NaP2S6Yb [P-1] | SCAN | atomic volume: 22.3 A^3/atom
hcp Gd [P63/mmc] | DFT (LDA) | atomic volume: 28.9 A^3/atom [experimental value: volume = 33.05 Å³/atom (106 K, diffraction)]
Ba2YInSe5 [Cmc21] | revPBE+D3 | atomic volume: 28.9 A^3/atom [experimental value: volume = 29.37 Å³/atom (153 K, diffraction)]
CeNaP2Se6 [P21/c] | rVV10 | atomic volume: 26.1 A^3/atom [experimental value: volume = 25.52 Å³/atom (293 K, diffraction)]
shandite-type Co3S2Sn2 | vdW-DF-cx | atomic volume: 15.1 A^3/atom [experimental value: volume = 15.54 Å³/atom (diffraction)]
L10 FePt [P4/mmm] | DFT-HSE06 | atomic volume: 14.3 A^3/atom [experimental value: volume = 13.80 Å³/atom (diffraction)]
Ba2GaSe4 [P21/c] | HSE06+D3 | atomic volume: 29.1 A^3/atom
CdCsTe3Tm [Cmcm] | BLYP | atomic volume: 42.0 A^3/atom [experimental value: volume = 36.54 Å³/atom (293 K, diffraction)]
Cs2In2O16Te6 [P-1] | vdW-DF-cx | atomic volume: 17.8 A^3/atom [experimental value: volume = 17.95 Å³/atom (298 K, diffraction)]
cubic O3SrTi [Pm-3m] | revTPSS | atomic volume: 12.0 A^3/atom [experimental value: volume = 11.91 Å³/atom (diffraction)]
GeIn2Li2S6 [Cc] | DFT-r2SCAN | atomic volume: 23.0 A^3/atom [experimental value: volume = 22.29 Å³/atom (296 K, diffraction)]
MnV2O4 [Fd-3m] | vdW-DF3-opt2 | atomic volume: 10.6 A^3/atom [experimental value: volume = 11.04 Å³/atom (diffraction)]
CsCl-type AlRu | DFT-r2SCAN | atomic volume: 13.2 A^3/atom [experimental value: volume = 13.39 Å³/atom (diffraction)]
Th3P4-type La3Se4 | vdW-DF2 | atomic volume: 29.6 A^3/atom [experimental value: volume = 26.45 Å³/atom (diffraction)]
EuLiPSe4 [Ama2] | rVV10 | atomic volume: 25.7 A^3/atom
zinc-blende GaSb [F-43m] | DFT-HSE06 | atomic volume: 29.1 A^3/atom
Ba2CuO6Te [C2/m] | DFT-PBEsol | atomic volume: 14.1 A^3/atom [experimental value: Ba2CuO6Te (I4/m): volume = 13.50 Å³/atom (diffraction)]
Fe2TiO4 [Imma] | vdW-DF2 | atomic volume: 11.5 A^3/atom [experimental value: Fe2TiO4 (Fd-3m): volume = 11.14 Å³/atom (diffraction)]
B3NaO5 [P21/c] | SCAN | atomic volume: 10.9 A^3/atom [experimental value: volume = 11.12 Å³/atom (diffraction)]
rock-salt CrN [Fm-3m] | r²SCAN-L | atomic volume: 8.9 A^3/atom [experimental value: volume = 8.92 Å³/atom (diffraction)]
tetragonal SiU3 | vdW-DF2 | atomic volume: 22.0 A^3/atom [experimental value: volume = 19.77 Å³/atom (diffraction)]
β-MnS [F-43m] | MS2 | atomic volume: 21.1 A^3/atom [experimental value: volume = 21.95 Å³/atom (diffraction)]
B1 FRb | r²SCAN0 | atomic volume: 22.1 A^3/atom [experimental value: volume = 22.43 Å³/atom (diffraction)]
CoPS3 [C2/m] | PBE0 | atomic volume: 21.9 A^3/atom